Simulation summary

V4MgS5 (P-1)
functional: r2SCAN+rVV10
volume per atom: 16.3 Å^3/atom

MoCuKS4 (I-4)
functional: r²SCAN
calculated energy gap: 1.23 eV

WCsF7 (R3m)
functional: PBE0
calculated energy gap: 7.31 eV

HgY2F7 (C2/m)
functional: PBE
formation energy from the elements: -3.48 eV per atom

double perovskite ZnSr2TeO6 (I4/m)
functional: r²SCAN
formation energy from the elements: -2.23 eV per atom

SnRh3 (I4/mmm)
functional: PBE
density: 11.47 g/cm³
cohesive energy (E_coh): 5.35 eV per atom
DOS(E_F): 0.73 per eV per atom

FeReP (Pnma)
functional: r²SCAN
maximum local moment m_max: 3.07 Bohr magnetons
saturation magnetic polarisation J_s: 0.00 T
absolute DOS spin polarization at E_F: 0.0 %
magnetic energy difference ΔE = E_other − E_FM (lowest-energy other order): -36 meV per magnetic atom

CdBiO2Cl (P2_1/m)
functional: HSE06+D3
formation energy from the elements: -1.27 eV per atom

Bi2YLiK2 (Ibam)
functional: HSE06
calculated direct gap E_g^dir: 1.33 eV

Ti4MnN5 (R-3m)
functional: r²SCAN
magnetization M: 0.00 Bohr magnetons per atom

Co2BaGe2 (I4/mmm)
functional: r²SCAN
maximum local moment m_max: 1.30 Bohr magnetons
saturation magnetic polarisation J_s: 0.00 T
absolute DOS spin polarization at E_F: 0.0 %
magnetic energy difference ΔE = E_other − E_FM (lowest-energy other order): -26 meV per magnetic atom

Cs2LaS2 (R-3m)
functional: r2SCAN+rVV10
volume per atom: 42.1 Å^3/atom

CoBaO3 (R-3m)
functional: r²SCAN
magnetization M: 0.20 Bohr magnetons per atom

Si3O5(OH)2 (C2/c)
functional: r2SCAN+rVV10
volume per atom: 11.5 Å^3/atom

Bi2PbBa4 (I-42d)
functional: r²SCAN
maximum local moment m_max: 0.66 Bohr magnetons
saturation magnetic polarisation J_s: 0.00 T
absolute DOS spin polarization at E_F: 0.0 %
magnetic energy difference ΔE = E_other − E_FM (lowest-energy other order): -16 meV per magnetic atom

LiAgI2 (I41/amd)
functional: r²SCAN
volume per atom: 28.2 Å^3/atom

MoO3·H2O (Cm)
functional: r2SCAN+U+rVV10
magnetization M: 0.00 Bohr magnetons per atom

CuNbSi2 (P4/nmm)
functional: r²SCAN
magnetization M: 0.00 Bohr magnetons per atom

NaCs2SbCl6 double perovskite
functional: HSEsol
calculated direct gap E_g^dir: 4.00 eV
calculated band gap in the presence of spin-orbit coupling: 3.72 eV
density: 3.35 g/cm³
energy above the convex hull of competing phases: 5 meV per atom

KSbS2 (C2/c)
functional: DD-RSH-CAM with spin-orbit coupling
calculated energy gap: 2.64 eV
measured: band gap 1.67 eV (polycrystal, 300 K, database entry flagged as not calculated)

KTaB2O6 (R-3m)
functional: HSE06
calculated energy gap: 4.56 eV

Cu3Co2Y4 (P2/m)
functional: r²SCAN
formation energy from the elements: -0.09 eV per atom

MnRb2GeCl6 (Fm-3m)
functional: HSE06
density: 3.05 g/cm³

TaNa3S4 (I-43m)
functional: PBE
formation energy from the elements: -1.13 eV per atom